Calculated properties

| crystal | symmetry | case | method | remark | result | experiment |
|---|---|---|---|---|---|---|
| orthorhombic SiO₂ | #20 | +2% strain applied along the [001] axis | GGA-PBEsol | - | volume 15.6 Å3/atom | unstrained SiO2 (C2221): volume = 15.08 Å³/atom (diffraction) |
| Sr4ZrSn3O12 | Pmmm | at 2 GPa | r²SCAN | - | volume 13.5 Å3/atom | - |
| Co2PtNi9 | P4/mmm | - | GGA-PBE | - | E_form -0.02 eV per atom | - |
| tetragonal FeCo₄Ni₃ | #115 | - | GGA-PBE | - | volume 11.0 Å3/atom | - |
| gamma-Ge3N4 | Fd-3m | +1.5% biaxial strain in the (001) plane | r²SCAN0 | - | theoretical electronic band gap 4.15 eV | - |
| wurtzite ZnSe | P63mc | - | GGA-PBE | - | elastic tensor component C33 111.7 GPa; elastic tensor component C44 22.61 GPa; ν (Hill average) 0.296; longitudinal acoustic velocity (polycrystalline average) 4.274 km s⁻¹; isotropic aggregate VS 2.303 km s⁻¹; Debye temperature from elastic constants 266.6 K | ZnSe (F-43m): Poisson's ratio = 0.29, longitudinal speed of sound = 4.27 km/s (298 K), transverse speed of sound = 2.46 km/s; ZnSe (cubic, F-43m): Debye temperature = 270 K (single crystal) |
| cubic Ga₃O₄ | #227 | +1.6% strain along [001], no Poisson relaxation | GFN1-xTB (tight binding) | - | strain energy per atom 1.648 meV atom⁻¹; tension-positive uniaxial stress 2.738 GPa | - |
| orthorhombic ordered NiGe₀.₅Si₀.₅ | #25 | +2.4% strain along [001], no Poisson relaxation | GGA-PBEsol | - | mean distance to the closest neighbouring atom 2.386 Å; d_min(Ni–first shell) 2.358 Å; distance from Ni to its farthest first-shell neighbor 2.725 Å | - |
| trigonal In₃GaSe₃S | #156 | (0001)-plane biaxial strain: -0.5% | PBE+D3(BJ) | - | strain perpendicular to the (0001) plane 0.317 % | - |
| C49 HfSi₂ | - | - | SevenNet-l3i5 (machine-learned potential) | - | E_form -0.57 eV per atom | - |
| TiSnSe₄ | - | freestanding sheet | GGA-PBEsol | doubtful | density of electronic states g(E) within roughly 0.2 eV on either side of the Fermi level 0.208 states/eV per atom | - |
| wurtzite CdSe | P63mc | +1.6% biaxial strain in the (11-20) plane | r²SCAN | - | lowest zone-center optical phonon frequency (negative if imaginary) 35.06 1/cm | - |